CoPt₂Cu (P4/mmm) was studied in EAM (force field), where its c44 equals 89.61 GPa, its Poisson's ratio from the Hill-averaged bulk and shear moduli equals 0.372, its longitudinal sound velocity v_l (polycrystalline) equals 4.210 km s⁻¹, its transverse wave speed c_T in a polycrystalline solid equals 1.898 km s⁻¹ and its Θ_D (elastic) equals 272.1 K.
Within r²SCAN, W₄TiN₅ (P6̄m2) is found to have an average volume per atom of 10 Å3/atom.
Ti2MoB2 (P4/mbm) was studied in HSE, where its average DOS within approximately ±0.2 eV of the Fermi level equals 0.358 states/eV per atom.
Cd₂SeS (C2/m) was studied in rVV10, where its average DOS within approximately ±0.2 eV of the Fermi level equals 0.182 states/eV per atom.
Ba₃MoO₆ (C2/m) (+1.5% (001) biaxial strain) was studied in GGA-PBEsol (remark: without LO-TO splitting), where its ω_max(Γ) equals 742 cm-1.
KPt2As2 (I4/mmm) (on the lattice of KCo2As2) was studied in r2SCAN+rVV10, where its average DOS within approximately ±0.2 eV of the Fermi level equals 0.296 states/eV per atom.
CsPbIrH₆ (P3m1) was studied in DFT-LDA, where its B_0 equals 25 GPa.
Within SCAN, GeSiO4 (C2221) (remark: doubtful: it includes the strain energy of another functional's geometry) is found to have a ΔH_f of -2.4 eV atom⁻¹.
Hf₄Ru (I4/m) was studied in HSE, where its theoretical E_g equals 0.0 eV.
Within r²SCAN, Sr₂MgBN₃ (P4/mmm) is found to have a ΔH_f of -1.0 eV atom⁻¹.
In3AlP3As (Amm2) (+1.2% biaxial strain in the (010) plane) was studied in r2SCAN+D3(BJ)-ATM (remark: doubtful), where its one-third of the trace of the high-frequency dielectric tensor equals 9.400 and its isotropically averaged refractive index n(λ → ∞) equals 3.066.
HfAu₄Al₃ (P4/mmm) was studied in GGA-PBEsol, where its c33 equals 183.3 GPa, its c44 equals 34.12 GPa, its Poisson's ratio from the Hill-averaged bulk and shear moduli equals 0.403, its longitudinal sound velocity v_l (polycrystalline) equals 3.773 km s⁻¹, its transverse wave speed c_T in a polycrystalline solid equals 1.520 km s⁻¹ and its Θ_D (elastic) equals 200.5 K.
Within GGA-PBEsol, TiAuIn (F4̄3m) (remark: doubtful) is found to have a static relative permittivity of 31.
Within MS0, Fe₃Ni₃Sb₂As (P6̄) (remark: not the ground state) is found to have an average DOS within approximately ±0.2 eV of the Fermi level of 0.463 states/eV per atom, a near-E_F spin polarization of 9.42 % and a max. atomic spin moment m_s of 2.607 Bohr magnetons.
Within r²SCAN, MgZn₂Te₃ (P3̄m1) is found to have an average DOS within approximately ±0.2 eV of the Fermi level of 0.341 states/eV per atom.
Within WC, Sr₂F₂ClBr (P4mm) is found to have a CBM effective mass of 0.42 m0.
CaMg5P4 (P-3m1) (+1.6% biaxial strain in the (0001) plane) was studied in r²SCAN (remark: without LO-TO splitting), where its ω_max(Γ) equals 356 cm-1.
Sc₄C₂SbAs (P6̄m2) was studied in PET-OMat-S (machine-learned potential) (remark: without LO-TO splitting), where its ω_max(Γ) equals 552 cm-1.
Within HSE, LaCu2Si (R-3m) (on the lattice of LaNi2Si) is found to have a lowest zone-centre optic mode frequency (negative when imaginary) of 128.5 cm-1.
Within rVV10, Mo₂SSe₂Te (P3m1) is found to have a lowest zone-centre optic mode frequency (negative when imaginary) of 22.56 cm-1.
Within r2SCAN+D3(BJ), WSTe (P3̄m1) ((0001) biaxial strain, ε_∥ = +2.4%, ε_⊥ = 0) is found to have a theoretical lowest direct bandgap of 1.335 eV.
Within r2SCAN50, Li₂CaSiSe₄ (I4̄) is found to have a theoretical lowest direct bandgap of 6.241 eV.
Within r²SCAN, AlSc2Ga2N5 (R-3m) is found to have a mass density of 5.442 g/cm³, a mean nearest-neighbour distance of 2.136 Å, a length of lattice vector a of 3.051 Å, a c-axis lattice parameter of 37.06 Å and an average of the 6 shortest interatomic distances from the Al site of 2.095 Å.
CaZn₂WO₆ (R3) was studied in MACE-MPA-0+D3(BJ) (machine-learned potential), where its modulus of rigidity (Hill average) equals 57.79 GPa, its Hill-averaged Young's modulus equals 151.8 GPa, its c11 equals 236.2 GPa, its c12 equals 110.7 GPa, its c13 equals 86.35 GPa and its c33 equals 190.5 GPa.
LaHfTaO₆ (P4₂nm) was studied in MACE-MPA-0+D3(BJ) (machine-learned potential), where its average volume per atom equals 14 Å3/atom.
Within GGA-PBEsol, TaNb₂Au₃ (P4/mmm) is found to have a ΔH_f of -0.1 eV atom⁻¹.
Within DFT-LDA, Al4PAs2Sb (I-42m) (remark: doubtful: it includes the strain energy of another functional's geometry) is found to have a ΔH_f of -0.4 eV atom⁻¹.
Within MACE-MPA-0 (machine-learned potential), In₃YSb₂Se₆ (Cm) is found to have a B_0 of 27 GPa.
Cs₂PbF₆ (P3̄m1) (under 6 GPa) was studied in HSE, where its theoretical lowest direct bandgap equals 5.952 eV.
Cd₂ZnSeTe₂ (I4̄m2) (applied [001]–[100] shear of +1.2%) was studied in HSE, where its lowest zone-centre optic mode frequency (negative when imaginary) equals 43.30 cm-1.
Within PET-OMat-S (machine-learned potential), CGeSi₃ (R3m) is found to have a modulus of rigidity (Hill average) of 57.20 GPa, a Hill-averaged Young's modulus of 143.6 GPa, a c11 of 155.9 GPa, a c12 of 48.99 GPa, a c13 of 61.59 GPa and a c33 of 245.0 GPa.
body-centered cubic Ta was studied in EAM (force field), where its average volume per atom equals 18 Å3/atom. In experiments on Ta (Im-3m), the volume is 18.06 Å³/atom (diffraction).